{"compound": "monoclinic magnesium molybdate (MgMoO4)", "space_group": "P2_1/c", "method": "DFT-HSE06", "min. optical phonon freq. at Γ (imag. as negative) [cm^-1]": 15.16}
{"compound": "monoclinic Nb3S3SeTe2", "space_group": "Cm", "method": "DFT (LDA)", "theoretical energy gap [eV]": 0.0}
{"compound": "rhombohedral Ga7P5As2", "space_group": "R3m", "method": "DFT-r2SCAN", "mean atomic volume [Å³/atom]": 21}
{"compound": "tetragonal YTiIr2", "space_group": "P4/mmm", "method": "DFT (LDA)", "mean atomic volume [Å³/atom]": 16}
{"compound": "monoclinic Cu2Ga2STe3", "space_group": "C2", "method": "PET-MAD-S 1.6 (machine-learned potential)", "B0 [GPa]": 57}
{"compound": "cubic VCo3Se4", "space_group": "P-43m", "method": "DFT-r2SCAN", "cell parameter a [Å]": 5.297, "calculated density [g cm⁻³]": 6.074, "nearest-neighbor distance averaged over all atoms [Å]": 2.318}
{"compound": "VFeSb", "space_group": "F-43m", "system": "at 2.5 GPa", "method": "MACE-MPA-0 (machine-learned potential)", "remark": "without LO-TO splitting", "highest Γ-point phonon frequency [cm^-1]": 224}
{"compound": "trigonal NaInSe2", "space_group": "P-3m1", "system": "(0001) in-plane biaxial strain of -3%", "measured": "unstrained NaInSe2 (R-3m): volume = 23.79 Å³/atom (diffraction)", "method": "DFT (LDA)", "mean atomic volume [Å³/atom]": 22}
{"compound": "BiSbSeTe2", "space_group": "P2/m", "method": "PBEsol+D3(BJ)", "E_form [eV atom⁻¹]": -0.2}
{"compound": "tetragonal ordered RbCl0.5Br0.5", "space_group": "P4/mmm", "method": "TPSS", "mean atomic volume [Å³/atom]": 41}
{"compound": "Al2SnI6", "space_group": "R3", "method": "DFT-r2SCAN", "theoretical energy gap [eV]": 2.4}
{"compound": "half-Heusler ZrCoSb", "method": "evGW0@r²SCAN", "theoretical energy gap [eV]": 1.3}
{"compound": "cubic Mn3ZnC", "space_group": "Pm-3m", "system": "(110) in-plane biaxial strain of +2.4%", "method": "DFT-HSE06", "min. optical phonon freq. at Γ (imag. as negative) [cm^-1]": 123.3}
{"compound": "trigonal Sc3In2YN6", "space_group": "P-3m1", "method": "DFT-PBEsol", "min. optical phonon freq. at Γ (imag. as negative) [cm^-1]": 75.22, "ε∞ (isotropic average)": 9.795, "lattice thermal conductivity at 300 K, averaged over x, y and z [W/m·K]": 9.458, "basal-plane (⊥ c) lattice thermal conductivity at T = 300 K [W/m·K]": 10.76, "isotopically pure lattice thermal conductivity κ_pure at 300 K, averaged over x, y and z [W/m·K]": 9.464, "n_avg (long-wavelength limit, mean over directions)": 3.130}
{"compound": "orthorhombic HfMoN2", "space_group": "Pmma", "method": "DFT-PBEsol", "DOS within ~0.2 eV of EF [states/eV per atom]": 0.307, "Hill shear modulus [GPa]": 182.7, "E_VRH [GPa]": 460.0, "Poisson's ratio (Voigt–Reuss–Hill average)": 0.259, "longitudinal sound velocity vl (polycrystalline) [km s⁻¹]": 6.871, "shear sound speed (polycrystalline) [km s⁻¹]": 3.919}
{"compound": "monoclinic Cd2HgZnSe4", "space_group": "Cm", "system": "(001) in-plane biaxial strain of -0.8%", "method": "DFT-PBEsol", "energy difference ΔE with respect to the unstrained lattice [meV per atom]": 0.684, "direction-averaged in-plane stress σip (positive for tension) [GPa]": -0.514}
{"compound": "orthorhombic CdZnSnO4", "space_group": "Imma", "method": "DFT-r2SCAN", "remark": "without LO-TO splitting", "highest Γ-point phonon frequency [cm^-1]": 607}
{"compound": "SrPb5Te6", "space_group": "C2/m", "system": "+1.5% biaxial strain in the (010) plane", "method": "DFT-r2SCAN", "ε∞ (isotropic average)": 16.25, "n_avg (long-wavelength limit, mean over directions)": 4.031}
{"compound": "GaB3As2PSb", "space_group": "Cm", "method": "DFT (LDA)", "mean atomic volume [Å³/atom]": 16}
{"compound": "Mg3HgSe4", "space_group": "Cmmm", "method": "SevenNet-0 (machine-learned potential)", "remark": "without LO-TO splitting", "highest Γ-point phonon frequency [cm^-1]": 254}
{"compound": "Zn2Pb3S3Se2", "space_group": "R-3m", "method": "PET-MAD-S 1.6 (machine-learned potential)", "remark": "without LO-TO splitting", "highest Γ-point phonon frequency [cm^-1]": 256}
{"compound": "trigonal TiSeTe", "space_group": "P3m1", "method": "rVV10", "mean atomic volume [Å³/atom]": 25}
{"compound": "TiSi3C4", "space_group": "P3m1", "method": "TM", "hole effective mass mh* harmonically averaged over directions [m0]": 0.734}
{"compound": "TiS2", "space_group": "P42/mnm", "method": "PBEsol+DMFT", "largest paramagnetic-state d-shell local moment at long times [μ_B]": 0.000, "max. instantaneous d moment [μ_B]": 1.462}
{"compound": "LT-zirconium molybdate", "system": "uniaxial strain ∥ [010]: +2%", "method": "DFT-r2SCAN", "min. optical phonon freq. at Γ (imag. as negative) [cm^-1]": 33.95, "ε∞ (isotropic average)": 3.428, "n_avg (long-wavelength limit, mean over directions)": 1.851}
{"compound": "orthorhombic Ta2AlCo5", "space_group": "C222", "system": "ε = +2.4% along [100], all other strain components zero", "method": "OFR2", "net spin moment [μ_B/atom]": 0.3}
{"compound": "orthorhombic-I hafnium oxide", "measured": "HfO2 (phase not stated): static permittivity = 25 (gate dielectric)", "method": "DFT-PBEsol", "total (electronic + ionic) dielectric constant": 21}
{"compound": "orthorhombic VNiSi", "space_group": "Imma", "system": "in the NbNiSi lattice", "method": "HISS", "DOS within ~0.2 eV of EF [states/eV per atom]": 0.487}
{"compound": "monoclinic HgBiOS", "space_group": "C2", "method": "MACE-MPA-0 (machine-learned potential)", "min. optical phonon freq. at Γ (imag. as negative) [cm^-1]": 15.35}
{"compound": "Sr2SeTe", "space_group": "R-3m", "method": "DFT-PBEsol", "ε∞ (isotropic average)": 5.878, "n_avg (long-wavelength limit, mean over directions)": 2.424, "refractive index difference ne − no": -0.009}
{"compound": "IrPd2Zn", "space_group": "I4/mmm", "method": "DFT-r2SCAN", "calculated density [g cm⁻³]": 13.62, "nearest-neighbor distance averaged over all atoms [Å]": 2.715, "cell parameter a [Å]": 3.891, "lattice parameter c [Å]": 7.577, "⟨d⟩ from the Pd site to its 12 NNs [Å]": 2.727}
{"compound": "cubic RuPtGaAl", "space_group": "F-43m", "method": "MACE-MPA-0 (machine-learned potential)", "min. optical phonon freq. at Γ (imag. as negative) [cm^-1]": 152.4}